La2Pd2O5 (P42/m): theory against experiment

Volume: lab: 14.05 Å³/atom (diffraction) | calculated: r2SCANh 13.99 Å³/atom; CHGNet 0.3.0 (machine-learned potential) 14.42 Å³/atom; SCAN+rVV10 13.88 Å³/atom; DFT (PBE) 14.32 Å³/atom; hybrid DFT (HSE06) 13.96 Å³/atom; SevenNet-0 (machine-learned potential) 14.31 Å³/atom; r2SCAN+D3(BJ)-ATM 13.97 Å³/atom; r2SCAN+rVV10 13.92 Å³/atom; DFT (PBEsol) 13.7 Å³/atom; PET-OMAD-S (machine-learned potential) 14.08 Å³/atom; DFT (r2SCAN) 14.07 Å³/atom